PdGe (palladium monogermanide) [Pm-3m] by r2SCAN → cell volume per atom 15.5 Å³ per atom [measured: PdGe (Pnma): volume = 15.75 Å³/atom (diffraction)]